Simulation summary

1. RbCuMgS2 [Cmme]: r²SCAN r2SCAN gap without the coupling 2.53 eV
2. AgOsF6 [R-3]: r²SCAN volume 15 Å³/atom
3. ZrAt$_2$Cl [Cmcm, #63]: r2SCAN+rVV10 wavelength (dip in reflectance) 710 nm, reflectance (dip in reflectance) 13 %
4. Na$_3$MnTi$_2$Se$_6$ [P$\bar{1}$, #2]: r²SCAN net moment 0.5 μB/atom
5. Ba2AmZrO6 [P4/mmm]: r²SCAN electron mass (in the ab plane) 1.4 m_e
6. V12WGe3 [Pmmm]: r²SCAN energy of formation -0.3 eV/atom
7. RaHfTeO$_6$ [P$\bar{3}$1c, #163]: r2SCAN shifted to the HSE06 gap refractive index at long wavelengths 1.81, electronic permittivity 3.28, refractive index at 589 nm 1.84, birefringence at long wavelengths 0.054, birefringence at 589 nm 0.059, Abbe number 44
8. CaHf$_2$WO$_8$ [Cmmm, #65]: r²SCAN hole mass (along a) 2.1 m_e, hole mass (along b) 2.9 m_e, hole mass (along c) 3.1 m_e
9. chromium disilicide [I4/mmm, #139]: r²SCAN electrons per atom (filled shells, Cr 3d) 5.6, band centre from the Fermi level (filled shells, Cr 3d) -2.26 eV, electrons per atom (filled shells, Si 3p) 2.7, band centre from the Fermi level (filled shells, Si 3p) -5.24 eV
10. FeRh$_3$Ga$_2$ [P4/mmm, #123]: r²SCAN mean Bader charge (Fe) 0.72 e, mean Bader charge (Rh) -0.67 e, mean Bader charge (Ga) 0.65 e
11. Cs2PSe5 [P-1]: r2SCAN + SOC valence spin splitting 0.00 meV, valence spin splitting coefficient α 0.00 eV Å, conduction spin splitting 0.00 meV, conduction spin splitting coefficient α 0.00 eV Å
12. LaRhGa$_{11}$ [C2/m, #12]: r²SCAN unscreened plasma energy of free electrons 5.09 eV, least unscreened plasma energy over polarisations 3.99 eV, lowest plasmon 13.89 eV, plasmonic quality −ε1/ε2 at 633 nm 0.61, sunlight absorbed by an opaque piece 25 %, daylight through a 10 nm film 13 %
13. BaCaCu10 [Pmmm]: r²SCAN mean Bader charge (Ba) 1.15 e, mean Bader charge (Ca) 1.40 e, mean Bader charge (Cu) -0.26 e
14. Y$_4$B$_3$C$_4$ [P$\bar{1}$, #2]: r²SCAN electrons per atom (filled shells, Y 4d) 1.8, electrons per atom (filled shells, B 2p) 2.4, electrons per atom (filled shells, C 2p) 3.4, band centre from the Fermi level (filled shells, C 2p) -3.14 eV
15. Au3In2Sn [Immm]: r²SCAN width of hyperbolic range 0.00 eV, mean interband ε2 from 800 to 2500 nm 39
16. Sc$_3$Zr$_3$NiTe$_2$ [P$\bar{6}$2m, #189]: r²SCAN energy of formation -0.7 eV/atom
17. YScFe2Ge2C [Cm]: r²SCAN theoretical band gap 0.0 eV
18. V$_2$Ru [I4/mmm, #139]: r²SCAN nearest neighbours (V–V) 2.55 Å, nearest neighbours (V–Ru) 2.59 Å
19. PtCuZn [Imm2]: r²SCAN bulk modulus 179 GPa
20. BaSr$_2$PbBr$_8$ [Pmmm, #47]: r2SCAN + SOC valence spin splitting 0.00 meV, valence spin splitting coefficient α 0.00 eV Å, conduction spin splitting 0.00 meV, conduction spin splitting coefficient α 0.00 eV Å
21. Pu(PO4)F [Pnma]: r²SCAN hole mass (along b) 1.2 m_e, hole mass (along c) 6.2 m_e, hole mass (along a) 9.2 m_e
22. divanadium trioxide [P$\bar{1}$, #2]: r2SCAN+U volume 10 Å³/atom; vs experiment: V2O3 (R-3c): volume 9.86 Å³/atom (diffraction)
23. CsVO$_2$(SeO$_3$) [P2$_1$, #4]: r²SCAN energy of formation -1.9 eV/atom
24. rock-salt burnt lime: r²SCAN mean Bader basin volume (Ca) 11.6 Å³, mean Bader basin volume (O) 15.9 Å³
25. CrSnSe$_4$ [C2/m, #12], 119Sn nuclear gamma resonance (NGR) spectrum: r2SCAN+rVV10 isomer shift against CaSnO3 or SnO2 (Sn) 1.56 mm/s, quadrupole splitting (Sn) 0.16 mm/s, field gradient Vzz (Sn) -1.66 ×10²¹ V/m², field gradient's asymmetry (Sn) 0.92
26. La2MgN [Imma]: r2SCAN+rVV10 quadrupole coupling size (N) 0.790 MHz, highest NQR line (N) 0.712 MHz
27. Ga2I3 [P21/c]: r2SCAN+rVV10 hole mass (along b) 0.83 m_e, hole mass (at 4° from [10−1]) 1.0 m_e, hole mass (at 24° from the normal to the bc plane) 4.4 m_e
28. CsHgInF$_6$ [Imma, #74]: r²SCAN electron mass (along a) 0.55 m_e, electron mass (along c) 0.68 m_e, electron mass (along b) 0.68 m_e
29. Mn3NiRh4 [Pmmm]: r²SCAN reflectance (450 nm) 65 %, reflectance (550 nm) 63 %, reflectance (633 nm) 61 %, reflectance (650 nm) 61 %
30. TlBa$_2$MnCl$_8$ [P$\bar{1}$, #2]: r2SCAN+U+rVV10 electrons per atom (filled shells, Tl 6s) 2.0, band centre from the valence band top (filled shells, Tl 6s) -3.10 eV, electrons per atom (filled shells, Tl 6p) 0.7, electrons per atom (filled shells, Ba 5p) 6.0, band centre from the valence band top (filled shells, Ba 5p) -11.10 eV, electrons per atom (filled shells, Mn 3d) 5.1
31. ScPdAgZn [F$\bar{4}$3m, #216]: r²SCAN wavelength (dip in reflectance) 570 nm, reflectance (dip in reflectance) 27 %
32. Bi$_3$AsTe$_3$ [P2$_1$/m, #11]: r2SCAN+rVV10 shifted to the HSE06 gap refractive index at long wavelengths 6.75, electronic permittivity 45.5, refractive index at 589 nm 3.56, birefringence at long wavelengths 1.518, birefringence at 589 nm 1.583, onset of direct absorption at 1 per μm 0.64 eV